[PET-OMat-S (machine-learned potential)] kesterite Cu2ZnSnSe4 [I-4], +0.5% biaxial strain in the (100) plane: volume per atom = 24.0 A^3/atom [expt.: unstrained Cu2ZnSnSe4 (I-42m): volume = 22.93 Å³/atom (diffraction)]
[MACE-MPA-0 (machine-learned potential)] ordered Hg0.8Mg0.2S0.8Se0.2 [#160]: bulk elastic modulus = 48 GPa
[DFT-LDA] ClI2Li3 [#44]: m_h* (harmonic average over directions) = 1.090 m_e
[DFT (PBEsol)] In4Sn [#12], biaxially strained by -1.5% in the (001) plane (remark: doubtful): elastic strain energy = 4.031 meV atom⁻¹
[PET-MAD-S 1.6 (machine-learned potential)] TiSiO4 [Cmmm]: Voigt–Reuss–Hill shear modulus = 150.4 GPa, E_Hill = 377.2 GPa, Poisson's ratio ν_H in the Hill approximation = 0.254, polycrystalline longitudinal elastic wave velocity v_l = 10.33 km s⁻¹, polycrystalline shear wave velocity = 5.934 km s⁻¹, elastic-constant Debye temperature T_D = 941.0 K
[PET-OMAD-S (machine-learned potential)] ordered In0.75Al0.25As0.5Sb0.5 [#42]: elastic-constant Debye temperature T_D = 221.5 K
[DFT (PBEsol)] Ir3MgNb2 [#123]: volume per atom = 15.4 A^3/atom
[DFT (r2SCAN)] HgAl2PbBr4 [C2/m]: volume per atom = 33.8 A^3/atom
[DFT (r2SCAN)] hexagonal-diamond germanium [#194], biaxially strained by +0.8% in the (0001) plane: volume per atom = 23.1 A^3/atom [expt.: unstrained Ge (Fd-3m): volume = 22.64 Å³/atom (298 K, diffraction)]
[DFT (r2SCAN)] BaAgIn2Ge [Imm2] (remark: doubtful: it relaxed to a cell whose proportions differ from the given one's by over 8%): intrinsic resistivity at 300 K = 41.1 μΩ-cm
[DFT (r2SCAN)] BeCd2Te3 [#156]: calculated direct band gap = 1.542 eV
[GAM] Al5Ge3Sr2 [#115] (remark: doubtful: it relaxed to a cell whose proportions differ from the given one's by over 8%): DOS near E_F (about ±0.2 eV) = 0.347 states/eV per atom